{"formula": "BMn", "sg": "I41/amd, No. 141", "xc": "r²SCAN", "lattice constant a [Å]": 2.961, "lattice constant c [Å]": 15.31, "density [g/cm³]": 6.505, "mean distance to the nearest neighbour [Å]": 1.993, "experimental value": "BMn (Pnma): density 6.2 g/cm³ (288 K)"}
{"formula": "rhombohedral MoS2", "case": "+3% shear strain between [1-100] and [0001]", "xc": "non-SCC DFTB+LJ (tight binding)", "remark": "doubtful", "electron effective mass [electron masses]": 0.85, "experimental value": "MoS2 (P63/mmc): electron mass 0.85 m_e (approximate, electron-doped surface layer, density of order 1e13 cm-2, ARPES)"}
{"formula": "GeHf2O8Si", "sg": "I-4, No. 82", "case": "+1.5% biaxial strain in the (001) plane", "xc": "HSE06@PBE", "theoretical smallest direct gap [eV]": 6.473}
{"formula": "MnW5", "sg": "Cmmm, No. 65", "case": "spins ferromagnetic", "xc": "TM", "magnetic moment [μB per atom]": 0.3}
{"formula": "Al5Cu2Ti", "sg": "I4/mmm, No. 139", "xc": "vdW-DF-cx", "volume [Å³ per atom]": 14}
{"formula": "La3Y2LuO9", "sg": "P3m1", "case": "-2.25% biaxial strain in the (10-10) plane, other dimensions held", "xc": "GGA-PBEsol", "remark": "doubtful", "hole mass (harmonic mean over directions) [m_e]": 3.477}
{"formula": "Al7CaIr2", "sg": "I4/mmm, No. 139", "xc": "MS-PBEl", "density of states within about 0.2 eV of the Fermi level [states/eV per atom]": 0.483}
{"formula": "Cs2RuCl5Br", "sg": "I4mm", "case": "-1.5% uniaxial strain along [100]", "xc": "GGA-PBEsol", "volume [Å³ per atom]": 29}
{"formula": "CaS3Sn", "sg": "Cmcm, No. 63", "xc": "PET-MAD-S 1.6 (machine-learned potential)", "shear modulus (Hill average) [GPa]": 34.23, "Young's modulus (Hill average) [GPa]": 87.54, "Poisson's ratio (Hill average)": 0.279, "longitudinal speed of sound in a polycrystal [km/s]": 5.353, "transverse speed of sound in a polycrystal [km/s]": 2.964, "elastic Debye temperature [K]": 352.3}
{"formula": "Cr6HfP4", "sg": "P-6m2, No. 187", "xc": "HSE06", "bulk modulus [GPa]": 250}
{"formula": "epsilon-NNb", "sg": "P63/mmc, No. 194", "case": "at 1.5 GPa, started as P63/mmc", "xc": "vdW-DF2", "theoretical band gap [eV]": 0.0, "experimental value": "NNb (Fm-3m) at ambient pressure: band gap 0 eV (a metal, no gap)"}
{"formula": "C3Nb2Ti2", "sg": "R-3m, No. 166", "xc": "GGA-PBEsol", "bulk modulus [GPa]": 213}
{"formula": "GaSc3N3As", "sg": "P3m1", "xc": "r²SCAN", "remark": "doubtful: the cell is unstable against strain in DFT", "elastic constant C11 [GPa]": 160.9, "elastic constant C12 [GPa]": 86.98, "elastic constant C13 [GPa]": 94.05, "elastic constant C33 [GPa]": 161.8, "elastic constant C44 [GPa]": -23.94}
{"formula": "Cl4H2Sn2", "sg": "P21/c, No. 14", "case": "-1% biaxial strain in the (001) plane", "xc": "r²SCAN+rVV10", "volume [Å³ per atom]": 24}
{"formula": "Co2CuNbTi", "sg": "Ama2, No. 40", "xc": "PET-OMat-S (machine-learned potential)", "formation energy [eV per atom]": -0.1}
{"formula": "C12H36Cl12O6S6Tc3", "sg": "P-1, No. 2", "xc": "rVV10", "volume [Å³ per atom]": 13}
{"formula": "FePd2Co5", "sg": "I4/mmm", "case": "at 1.5 GPa", "xc": "GGA-PBEsol", "volume [Å³ per atom]": 12}
{"formula": "Ag2MgSe4Zr", "sg": "I-4, No. 82", "xc": "HSE06", "theoretical smallest direct gap [eV]": 2.975, "hole mass (harmonic mean over directions) [m_e]": 1.106, "shear modulus (Hill average) [GPa]": 10.57, "Young's modulus (Hill average) [GPa]": 29.45, "elastic constant C11 [GPa]": 55.30, "elastic constant C12 [GPa]": 39.82}
{"formula": "AuF6V", "sg": "R-3, No. 148", "xc": "PET-MAD-S 1.6+D3(BJ) (machine-learned potential)", "lowest optical phonon at the zone centre (negative if imaginary) [cm⁻¹]": 57.01}
{"formula": "Ca3N8NaTa4", "sg": "R-3m, No. 166", "case": "+1.5% uniaxial strain along [11-20]", "xc": "WC", "density of states within about 0.4 eV of the Fermi level [states/eV per atom]": 0.313}
{"formula": "MgCd2S3", "sg": "P3m1", "xc": "GGA-PBEsol", "lowest optical phonon at the zone centre (negative if imaginary) [cm⁻¹]": 38.71, "mean electronic relative permittivity": 5.466, "long-wavelength refractive index (mean over directions)": 2.338}
{"formula": "SrAu4Sn", "sg": "F-43m", "xc": "LDA", "remark": "doubtful: it includes the strain energy of another functional's geometry", "formation energy [eV per atom]": -0.4}
{"formula": "AlCu5Zn2", "sg": "I4/mmm, No. 139", "xc": "vdW-DF3-opt2", "density of states within about 0.2 eV of the Fermi level [states/eV per atom]": 0.268}
{"formula": "Co4Ni5Pt", "sg": "C2/m, No. 12", "xc": "BEEF-vdW", "theoretical band gap [eV]": 0.0}
{"formula": "Ti2S", "sg": "P63/mmc", "xc": "r²SCAN", "density [g/cm³]": 4.405, "mean distance to the nearest neighbour [Å]": 2.467, "lattice constant a [Å]": 3.204, "lattice constant c [Å]": 10.84, "mean distance from the Ti site to its 3 nearest neighbours [Å]": 2.467, "experimental value": "Ti2S (Pnnm): density 4.8 g/cm³"}
{"formula": "As3Ga2In4Sb3", "sg": "P3m1, No. 156", "xc": "PET-OMAD-S+D3(BJ) (machine-learned potential)", "formation energy [eV per atom]": 0.0}
{"formula": "SnH7N3O3", "sg": "P21/c", "xc": "rVV10", "volume [Å³ per atom]": 11}
{"formula": "C6H3Cl2NO2", "sg": "P21/m, No. 11", "xc": "AM05", "hole mass (harmonic mean over directions) [m_e]": 4.549}
{"formula": "Cs4IrS4", "sg": "C2/m, No. 12", "case": "-1.5% uniaxial strain along [100]", "xc": "r²SCAN+D3(BJ)", "remark": "not the ground state", "theoretical band gap [eV]": 0.3}
{"formula": "CuNb2O6", "sg": "P42/mnm, No. 136", "xc": "HSE12", "theoretical band gap [eV]": 3.5, "experimental value": "CuNb2O6 (phase not stated): band gap 1.9 eV (powder, p-type, solution combustion synthesis, calcined at 600 C)"}
{"formula": "CdHg3Te4", "sg": "Pmn21", "case": "-2.25% biaxial strain in the (001) plane, other dimensions held", "xc": "HSE06", "theoretical smallest direct gap [eV]": 0.414}
{"formula": "Bi2CuLu", "sg": "P4/nmm, No. 129", "xc": "HSE06", "formation energy [eV per atom]": -0.4}